Calculated properties

Within DFT-LDA, hexagonal MoB (No. 187) is found to have a volume per atom of 10.9 Å³ per atom. Measurements on MoB (I41/amd) find a volume of 10.23 Å³/atom (diffraction).
Within DFT (PBEsol), H-phase Ti$_{2}$CS (+2% biaxial strain in the (0001) plane, other dimensions held) is found to have a resistivity ρ at 300 K of 18.1 μΩ-cm. When unstrained Ti2CS (211 MAX phase, P63/mmc) is measured, the resistivity is 52 μΩ cm (300 K).
TiMoN (I41md) was studied in DFT (r2SCAN) (remark: without LO-TO splitting), where its highest-frequency Γ mode without LO–TO splitting equals 614 cm⁻¹.
Within DFT (PBEsol), SrCdGe (P-6m2) is found to have a bulk modulus B of 43 GPa.
tetragonal SrHBr (No. 129) was studied in DFT-LDA, where its volume per atom equals 19.9 Å³ per atom. When it is measured, the volume is 21.99 Å³/atom (diffraction).
zinc blende ZnSe (No. 216) (at 0.5 GPa) was studied in PBE+D3(BJ), where its calculated energy band gap equals 1.31 eV. As measured, ZnSe (F-43m) at ambient pressure has a band gap of 2.8 eV (bulk).
L12 TiPd$_{3}$ (on the lattice of TiZn3) was studied in LAK, where its average electron speed at the Fermi level equals 2.565 10⁵ m/s.
Within PET-OMAD-S (machine-learned potential), niggliite (PtSn) is found to have an elastic stiffness coefficient c$_{44}$ of 57.90 GPa, a polycrystalline Poisson's ratio ν (Hill average) of 0.345, an aggregate compressional wave velocity V$_{P}$ of 3.873 km s⁻¹, a transverse acoustic velocity v$_{T}$ in polycrystalline form of 1.885 km s⁻¹ and a Debye temperature (elastic) of 232.3 K.
Within optB88-vdW, monoclinic TaTiMo$_{2}$ (No. 10) (on the lattice of TaWMo2) is found to have an average DOS within approximately ±0.2 eV of the Fermi level of 1.221 states/eV per atom and an average electron speed at the Fermi level of 3.665 10⁵ m/s.
cubic Na$_{3}$Li$_{5}$O$_{4}$ (No. 215) was studied in DFT (PBEsol) (remark: doubtful: the cell and its end members may not have kept one structure), where its excess enthalpy over a mechanical mixture of Fm$\bar{3}$m Li$_{2}$O and Fm$\bar{3}$m Na$_{2}$O equals 127.0 meV per atom.
Within WC, hexagonal TaMo$_{2}$N$_{3}$ (No. 189) is found to have a calculated energy band gap of 0.00 eV.
hexagonal close-packed Na was studied in DFT (r2SCAN), where its elastic stiffness coefficient c$_{13}$ equals 3.02 GPa, its elastic stiffness coefficient c$_{33}$ equals 15.92 GPa, its elastic stiffness coefficient c$_{44}$ equals 2.20 GPa, its intraband plasma frequency ω$_{p}$ (isotropic average) equals 6.102 eV, its free-carrier plasma energy in the ab plane equals 6.110 eV and its bare c-axis plasma frequency ω$_{p}$,c equals 6.084 eV. Measurements on Na (Im-3m) find a plasma energy of 5.91 eV (from optical plasma edge, core polarisation neglected) and a plasma energy of 5.7 eV (Drude fit to optical data).
Within DFT (PBEsol), calcite LuBO$_{3}$ (No. 167) is found to have a volume per atom of 11.2 Å³ per atom. Measurements on it find a volume of 11.31 Å³/atom (diffraction).
Within DFT (PBE), rhombohedral InAlN$_{2}$ (No. 160) is found to have an enthalpy of formation of -0.52 eV atom⁻¹.
tetragonal La$_{2}$PTe (No. 123) was studied in optB88-vdW, where its volume per atom equals 31.2 Å³ per atom.
Within PET-OMat-S (machine-learned potential), trigonal CdBi$_{2}$O$_{6}$ (No. 162) is found to have an elastic stiffness coefficient c$_{44}$ of 27.42 GPa, a polycrystalline Poisson's ratio ν (Hill average) of 0.329, an aggregate compressional wave velocity V$_{P}$ of 4.178 km s⁻¹, a transverse acoustic velocity v$_{T}$ in polycrystalline form of 2.109 km s⁻¹ and a Debye temperature (elastic) of 285.8 K.